r2SCAN meta-GGA predicts that monoclinic Cd$_{3}$TeO$_{6}$ has an E$_{f}$ of -1.3 eV atom⁻¹.

r2SCAN meta-GGA predicts that NaSb(BO$_{3}$)$_{2}$ [R$\bar{3}$, #148] has an E$_{f}$ of -2.2 eV atom⁻¹.

DFT (PBEsol) gives PdAgCd$_{2}$ [Fm$\bar{3}$m, #225] an E$_{f}$ of -0.3 eV atom⁻¹.

r2SCAN meta-GGA gives BaHg$_{2}$ [P6/mmm, #191] an E$_{f}$ of -0.6 eV atom⁻¹.

r2SCAN meta-GGA gives KBrF$_{4}$ [I4/mcm, #140] an E$_{f}$ of -1.7 eV atom⁻¹. Measurements on KBrF4 (I4/mcm) find a formation enthalpy of -967.4 kJ/mol (quoted from Shagalov's 2010 dissertation).

r²SCAN+rVV10 gives AuThTe5 [Cmcm] an E$_{f}$ of -0.6 eV atom⁻¹.

rev-vdW-DF2 gives SrN [C2/m, #12] an E$_{f}$ of -0.7 eV atom⁻¹.

r²SCAN+rVV10 gives BaTiS$_{3}$ [Cmc2$_{1}$, #36] an E$_{f}$ of -2.0 eV atom⁻¹.

r2SCAN meta-GGA gives Ca$_{3}$Pt [Pnma, #62] an E$_{f}$ of -0.6 eV atom⁻¹.

r2SCAN meta-GGA predicts that CaPbO$_{2}$ [C2/c, #15] has an E$_{f}$ of -2.1 eV atom⁻¹.

HSE06 hybrid DFT gives Na$_{3}$AgS$_{2}$ [Ibam, #72] an E$_{f}$ of -1.0 eV atom⁻¹.

r2SCAN meta-GGA gives LaB$_{3}$C$_{3}$ [Pm$\bar{3}$n, #223] an E$_{f}$ of -0.1 eV atom⁻¹.

r2SCAN meta-GGA predicts that LiCa$_{2}$ScO$_{4}$ [C2, #5] has an E$_{f}$ of -3.1 eV atom⁻¹.

r2SCAN meta-GGA gives SrHg$_{4}$ [Imma, #74] an E$_{f}$ of -0.4 eV atom⁻¹.

r²SCAN+rVV10 predicts that KAg2P [I4/mmm] has an E$_{f}$ of -0.2 eV atom⁻¹.

r2SCAN meta-GGA predicts that Cs$_{2}$NaTa(O$_{2}$)$_{4}$ [I$\bar{4}$2m, #121] has an E$_{f}$ of -1.5 eV atom⁻¹.

r2SCAN meta-GGA predicts that Ca$_{2}$Mg$_{2}$In [I4/mmm, #139] has an E$_{f}$ of -0.3 eV atom⁻¹.

r2SCAN meta-GGA gives YInGa$_{2}$ [P4/mmm, #123] an E$_{f}$ of -0.5 eV atom⁻¹.

r2SCAN meta-GGA gives Co$_{2}$CuGa$_{2}$Ge [Cmmm, #65] an E$_{f}$ of -0.1 eV atom⁻¹.

rev-vdW-DF2 predicts that Li$_{2}$BeF$_{4}$ [I$\bar{4}$2m, #121] has an E$_{f}$ of -3.2 eV atom⁻¹. When Li2BeF4 (R-3) is measured, the formation enthalpy is -2274 kJ/mol (298 K).

r2SCAN meta-GGA predicts that HfN [P6$_{3}$/mmc, #194] has an E$_{f}$ of -1.8 eV atom⁻¹. When HfN (cubic, Fm-3m) is measured, the formation enthalpy is -373.6 kJ/mol, or -1.936 eV/atom (298 K).

r2SCAN meta-GGA gives K$_{2}$TlAlS$_{4}$ [I$\bar{4}$, #82] an E$_{f}$ of -1.1 eV atom⁻¹.

r2SCAN meta-GGA predicts that GeSb$_{2}$Se$_{4}$ [R$\bar{3}$m, #166] has an E$_{f}$ of -0.2 eV atom⁻¹.

r2SCAN meta-GGA gives PdBeAs [F$\bar{4}$3m, #216] an E$_{f}$ of -0.2 eV atom⁻¹.